First-principles data

When Hf2O8TiZr in No. 160 (at a pressure of 6 GPa) is calculated with PBE, the volume per atom is 10.4 Å³ per atom. We ran rVV10 on S3SeSnZr in No. 156 and found that its volume per atom is 24.3 Å³ per atom. When CoCs2Se2 in No. 72 (biaxially strained by +0.8% in the (100) plane) is calculated with PBEsol (remark: not the ground state), the volume per atom is 33.7 Å³ per atom. We ran PET-OMAD-S (machine-learned potential) on TiWO5 in Amm2 (+1.2% biaxial strain in the (010) plane) and found that its volume per atom is 13.1 Å³ per atom. We ran PBEsol on rhombohedral Co17Th2 (-3% [11-20] uniaxial strain) and found that its volume per atom is 12.2 Å³ per atom. In experiments on unstrained HfO2 (P21/c), the volume is 11.53 Å³/atom (diffraction). We ran PET-OMat-S (machine-learned potential) on HfO2 in No. 137 (biaxially strained by +3% in the (110) plane) and found that its volume per atom is 11.8 Å³ per atom. When GaAl2As2Sb in P3m1 is calculated with PET-OMat-S (machine-learned potential), the volume per atom is 25.8 Å³ per atom. We ran r2SCAN on Hf3ZrO8 in P-42m (-1.5% biaxial strain in the (001) plane) and found that its volume per atom is 10.9 Å³ per atom.